## TiTa2Nb2N5 [C2/m], +1% biaxial strain in the (010) plane
PBEsol results
cell parameter a: 9.862 Å
b-axis length: 4.299 Å
lattice parameter c: 6.942 Å
volumetric mass density: 10.56 g/cm3
average nearest-neighbor distance: 2.134 Å
minimum distance from Ti to its nearest neighbors: 2.128 Å

## SnTiSr2O6 [P4/mmm, #123]
PBEsol results
cell parameter a: 3.986 Å
lattice parameter c: 7.932 Å
volumetric mass density: 5.769 g/cm3
average nearest-neighbor distance: 2.119 Å

## SnSi2Ge3 [P3m1, #156]
r²SCAN results
cell parameter a: 4.052 Å
lattice parameter c: 9.974 Å
volumetric mass density: 4.598 g/cm3
average nearest-neighbor distance: 2.432 Å
minimum distance from Si to its nearest neighbors: 2.382 Å
maximum distance from Si to its first-shell neighbors: 2.460 Å

## CdZnS2 [P3m1], -1.5% biaxial strain in the (0001) plane
PBE results
cell parameter a: 3.947 Å
lattice parameter c: 20.07 Å
volumetric mass density: 4.450 g/cm3
average nearest-neighbor distance: 2.411 Å
minimum distance from S to its nearest neighbors: 2.342 Å
maximum distance from S to its first-shell neighbors: 2.547 Å

## Cs2FI [R-3m, #166], under 4.5 GPa
PBE results
cell parameter a: 4.399 Å
lattice parameter c: 24.17 Å
volumetric mass density: 5.064 g/cm3
average nearest-neighbor distance: 3.109 Å
minimum distance from Cs to its nearest neighbors: 2.951 Å
maximum distance from Cs to its first-shell neighbors: 2.951 Å

## MoCoSi [P-62m], -0.75% uniaxial strain along [11-20]
PBE results
cell parameter a: 6.023 Å
lattice parameter c: 3.640 Å
volumetric mass density: 8.005 g/cm3
average nearest-neighbor distance: 2.370 Å
minimum distance from Mo to its nearest neighbors: 2.497 Å
maximum distance from Mo to its first-shell neighbors: 3.141 Å

## TiNb2N3 [C2/m], +1.5% biaxial strain in the (001) plane
PBEsol results
cell parameter a: 10.34 Å
b-axis length: 3.086 Å
lattice parameter c: 8.639 Å
volumetric mass density: 7.413 g/cm3
average nearest-neighbor distance: 2.134 Å
minimum distance from Ti to its nearest neighbors: 2.098 Å

## VTiSi4 [F222, #22], (100) plane strained biaxially by +2%
r²SCAN results
cell parameter a: 4.636 Å
b-axis length: 8.253 Å
lattice parameter c: 8.574 Å
volumetric mass density: 4.275 g/cm3
average nearest-neighbor distance: 2.518 Å
minimum distance from Si to its nearest neighbors: 2.502 Å

## SnZrTe [P4/nmm, #129]
PBE results
cell parameter a: 4.108 Å
lattice parameter c: 8.786 Å
volumetric mass density: 7.561 g/cm3
average nearest-neighbor distance: 3.022 Å
lab value: a = 4.061, c = 8.705 Å (single crystal, 300 K, single-crystal X-ray diffraction), density 7.826 g/cm³ (tetragonal, calculated from X-ray cell)

## HfO2 [Pca21, #29]
PBE results
cell parameter a: 5.268 Å
b-axis length: 5.048 Å
lattice parameter c: 5.079 Å
volumetric mass density: 10.35 g/cm3
average nearest-neighbor distance: 2.068 Å
lab value: HfO2 (tetragonal, P42/nmc): density 10 g/cm³

## HP3-SiS2
LDA results
cell parameter a: 5.368 Å
lattice parameter c: 8.651 Å
volumetric mass density: 2.457 g/cm3
average nearest-neighbor distance: 2.132 Å
minimum distance from S to its nearest neighbors: 2.132 Å
maximum distance from S to its first-shell neighbors: 2.132 Å
lab value: a = 5.42, c = 8.718 Å (X-ray diffraction); SiS2 (Ibam): density 2 g/cm³

## ordered Zr0.5Ti0.5O2 [P2/c, #13], (010) plane strained biaxially by -1%
PBEsol results
cell parameter a: 5.422 Å
b-axis length: 5.560 Å
lattice parameter c: 5.703 Å
volumetric mass density: 4.436 g/cm3
average nearest-neighbor distance: 1.946 Å
minimum distance from Zr to its nearest neighbors: 2.043 Å
lab value: unstrained Zr0.5Ti0.5O2 (orthorhombic, Pbcn): density 5.06 g/cm³

## ordered Sc0.6In0.4N [I4/mmm, #139]
PBE results
cell parameter a: 3.240 Å
lattice parameter c: 23.13 Å
volumetric mass density: 5.943 g/cm3
average nearest-neighbor distance: 2.256 Å

## ordered Zr0.25Ti0.75Si [Pmmm, #47], -1% uniaxial strain parallel to [100]
PBEsol results
cell parameter a: 3.648 Å
b-axis length: 4.282 Å
lattice parameter c: 7.661 Å
volumetric mass density: 4.818 g/cm3
average nearest-neighbor distance: 2.621 Å
minimum distance from Ti to its nearest neighbors: 2.587 Å

## VNb4N5 [P-6m2, #187], (0001) plane strained biaxially by -2%
PBEsol results
cell parameter a: 2.841 Å
lattice parameter c: 14.16 Å
volumetric mass density: 8.265 g/cm3
average nearest-neighbor distance: 2.156 Å
minimum distance from Nb to its nearest neighbors: 2.185 Å
maximum distance from Nb to its first-shell neighbors: 2.190 Å

## BiNa3O4 [Cmmm, #65], (001) plane strained biaxially by -1.6%
PBEsol results
cell parameter a: 6.605 Å
b-axis length: 9.256 Å
lattice parameter c: 3.332 Å
volumetric mass density: 5.575 g/cm3
average nearest-neighbor distance: 2.207 Å
minimum distance from Na to its nearest neighbors: 2.320 Å

## GaInNAs [Pm, #6], -0.5% uniaxial strain parallel to [010]
PBEsol results
cell parameter a: 6.081 Å
b-axis length: 3.642 Å
lattice parameter c: 6.685 Å
volumetric mass density: 6.135 g/cm3
average nearest-neighbor distance: 2.144 Å
minimum distance from Ga to its nearest neighbors: 1.980 Å

## NbVO4 [Cmmm, #65]
PBEsol results
cell parameter a: 6.569 Å
b-axis length: 6.661 Å
lattice parameter c: 2.954 Å
volumetric mass density: 5.341 g/cm3
average nearest-neighbor distance: 1.971 Å

## FeNaO2 [R-3m, #166], nonmagnetic calculation
LDA results
cell parameter a: 2.877 Å
lattice parameter c: 15.01 Å
volumetric mass density: 5.130 g/cm3
average nearest-neighbor distance: 2.002 Å
lab value: FeNaO2 (F5_1 type, R-3m): a = 3.03, c = 15.96 Å; FeNaO2 (phase not stated): density 4.05 g/cm³

## h-BN [P63/mmc, #194], under 2 GPa
rev-vdW-DF2 results
cell parameter a: 2.505 Å
lattice parameter c: 6.268 Å
volumetric mass density: 2.419 g/cm3
average nearest-neighbor distance: 1.446 Å
lab value: BN (hexagonal, P63/mmc) at ambient pressure: density 2.27 g/cm³ (ceramic, sintered); BN (hexagonal, graphite-like (B12), P63/mmc) at ambient pressure: a = 2.51, c = 6.69 Å

## AuInCl4 [C2/m], at 2 GPa
PBE+D3(BJ) results
cell parameter a: 11.19 Å
b-axis length: 3.759 Å
lattice parameter c: 6.812 Å
volumetric mass density: 5.366 g/cm3
average nearest-neighbor distance: 2.550 Å
(V − V0)/V0: -8.929 %

## Cr2OsO6 [P42/mnm]
PBE+U results
cell parameter a: 4.583 Å
lattice parameter c: 9.157 Å

## CuPt-ordered In0.5Ga0.5Sb, under 4 GPa
PBEsol results
cell parameter a: 4.355 Å
lattice parameter c: 21.44 Å
volumetric mass density: 6.054 g/cm3
average nearest-neighbor distance: 2.630 Å
minimum distance from Ga to its nearest neighbors: 2.586 Å
maximum distance from Ga to its first-shell neighbors: 2.634 Å

## Ge9Si [Imm2]
PBEsol results
cell parameter a: 4.005 Å
b-axis length: 20.01 Å
lattice parameter c: 5.653 Å
volumetric mass density: 4.998 g/cm3
average nearest-neighbor distance: 2.439 Å

## CoCO3 [R-3c, #167], ferromagnetic (0001) sheets with alternating magnetization
PBE results
cell parameter a: 4.688 Å
lattice parameter c: 15.02 Å
volumetric mass density: 4.145 g/cm3
average nearest-neighbor distance: 1.463 Å
lab value: CoCO3 (calcite type, R-3c): a = 4.662, c = 14.963 Å; CoCO3 (rhombohedral, R-3c): density 4.2 g/cm³ (298 K)

## NbTaO5 [I4mm, #107]
PBEsol results
cell parameter a: 5.239 Å
lattice parameter c: 9.595 Å
volumetric mass density: 4.462 g/cm3
average nearest-neighbor distance: 1.904 Å

## ordered Y3Sc0.5In0.5N4 [C2/m, #12]
r²SCAN results
cell parameter a: 22.24 Å
b-axis length: 3.416 Å
lattice parameter c: 5.927 Å
volumetric mass density: 5.965 g/cm3
average nearest-neighbor distance: 2.387 Å
lattice parameter β (conventional cell): 95.35 deg

## ordered NiGe0.5Si0.5 [Pmm2, #25], +2% uniaxial strain parallel to [100]
PBE results
cell parameter a: 3.269 Å
b-axis length: 3.202 Å
lattice parameter c: 4.801 Å
volumetric mass density: 7.206 g/cm3
average nearest-neighbor distance: 2.367 Å
minimum distance from Si to its nearest neighbors: 2.336 Å

## Co3IrSi8 [R-3m, #166], under 7.5 GPa
PBE results
cell parameter a: 3.767 Å
lattice parameter c: 38.02 Å
volumetric mass density: 6.329 g/cm3
average nearest-neighbor distance: 2.283 Å
Ir-site bond length averaged over the 8 nearest neighbours: 2.446 Å

## TaPtTe4 [P2/m]
PBE+D3(BJ) results
cell parameter a: 5.819 Å
b-axis length: 3.843 Å
lattice parameter c: 6.978 Å
volumetric mass density: 9.435 g/cm3
average nearest-neighbor distance: 2.736 Å
lattice parameter β (conventional cell): 91.19 deg

## Ga2Mg4O7 [P63/mmc, #194], under 4 GPa
PBEsol results
cell parameter a: 3.205 Å
lattice parameter c: 32.03 Å
volumetric mass density: 4.064 g/cm3
average nearest-neighbor distance: 1.941 Å
minimum distance from Ga to its nearest neighbors: 1.850 Å
maximum distance from Ga to its first-shell neighbors: 2.076 Å

## Cu7Ni [Cmmm, #65], under 4 GPa
PBE results
cell parameter a: 5.095 Å
b-axis length: 7.136 Å
lattice parameter c: 5.095 Å
volumetric mass density: 9.028 g/cm3
average nearest-neighbor distance: 2.531 Å
minimum distance from Ni to its nearest neighbors: 2.530 Å